{"formula": "Sr2MgGe2O7", "sg": "P-421m", "xc": "an estimate of Ce³⁺'s light (PBEsol ΔSCF and a learned potential's force constants)", "estimated Stokes shift for trivalent cerium [eV]": 0.30, "predicted full width at half maximum of each of the two Ce³⁺ emission sub-bands at 300 K [meV]": 220}
{"formula": "CaSiN2", "sg": "P212121", "xc": "an estimate of Ce³⁺'s light (PBEsol ΔSCF and a learned potential's force constants)", "estimated Stokes shift for trivalent cerium [eV]": 0.17, "predicted full width at half maximum of each of the two Ce³⁺ emission sub-bands at 300 K [meV]": 173}